DFT results

Compound & Space group & Case & observed & Functional & Volume [Å³ per atom] \\
\hline
hcp Pt & P63/mmc & - & Pt (Fm-3m): volume 15.08 Å³/atom (diffraction) & vdW-DF-cx & 15.2 \\
AgAuS & #46 & - & - & MACE-MPA-0+D3(BJ) (machine-learned potential) & 22.2 \\
Mo₄W₃ & #42 & 2 GPa & - & MACE-MPA-0 (machine-learned potential) & 15.7 \\
RhRu₇ & #187 & - & - & r²SCAN & 13.6 \\
LiBa2RuO6 & Fm-3m & - & - & N12 & 12.8 \\
Co₂Ni₈Pt & #12 & - & - & r²SCAN & 11.1 \\
Mn₆N₂SnZn & #123 & +3% uniaxial strain parallel to [100] & - & r²SCAN & 13.3 \\
lanthanum copper oxytelluride (LaCuOTe) & #129 & - & - & PBEsol & 19.6 \\